Simulation summary

With r2SCAN, we obtain for Cu2Cr3SbS8 in R-3m a V/N of 18 Å^3/atom.
With r2SCAN+rVV10, we obtain for Ag2 I3 Li1 in Cmme, no. 67 a V/N of 31 Å^3/atom.
With r2SCAN, we obtain for Be5 Zn1 Zr3 in R32, no. 155 a V/N of 14 Å^3/atom.
Calculations on Al1 In1 P2 in Pmc2_1, no. 26 with HSEsol yield a V/N of 22 Å^3/atom.
Calculations on Ba2 Mo1 O5 in Pnma, no. 62 with r2SCAN+rVV10 yield a V/N of 15 Å^3/atom.
Calculations on F8 Ge1 Th1 in Cm, no. 8 with r2SCAN+rVV10 yield a V/N of 15 Å^3/atom.
With PBE, we obtain for YOs4B4 in P42/n a V/N of 13 Å^3/atom.
Calculations on AgVF7 in Cmcm with r2SCAN+U yield a V/N of 14 Å^3/atom.
With r2SCAN+rVV10, we obtain for Cl3 Kr1 Y1 in Pm-3m, no. 221 a V/N of 29 Å^3/atom.
Calculations on B2 Be1 F2 O3 in R3, no. 146 with r2SCAN yield a V/N of 8 Å^3/atom.
With PBE, we obtain for T′-La2PdO4 in I4/mmm (no spin) a V/N of 15 Å^3/atom. Measurements on La2PdO4 (I4/mmm) find a volume of 14.82 Å³/atom (diffraction).
With r2SCAN, we obtain for Sr(ClO4)2 in C2/m a V/N of 13 Å^3/atom. In experiments on Sr(ClO4)2 (Pbca), the volume is 14.79 Å³/atom (298 K, diffraction).